{"compound": "tetragonal Cs2K2OAt2", "space_group": "No. 139", "method": "PET-MAD-S 1.6+D3(BJ) (machine-learned potential)", "remark": "without LO-TO splitting", "ω_max(Γ) [cm⁻¹]": 242}
{"compound": "orthorhombic Ge3Si7", "space_group": "No. 44", "system": "-0.5% axial strain in the [010] direction", "method": "SevenNet-l3i5 (machine-learned potential)", "remark": "without LO-TO splitting", "ω_max(Γ) [cm⁻¹]": 442, "experimental value": "Ge3Si7 (alloy, Fd-3m): highest zone-centre phonon = 499 cm⁻¹ (film, Raman)"}
{"compound": "trigonal NiAuBi2", "space_group": "No. 164", "system": "lattice parameters set to NiAuSn2 values", "method": "hybrid DFT (HSE06)", "remark": "doubtful: differences from other cells or methods may come from unequal k-meshes, smearings or other settings; without LO-TO splitting", "ω_max(Γ) [cm⁻¹]": 215}
{"compound": "trigonal AlAsGeSe", "space_group": "No. 156", "method": "r²SCAN+D3(BJ)", "remark": "without LO-TO splitting", "ω_max(Γ) [cm⁻¹]": 421}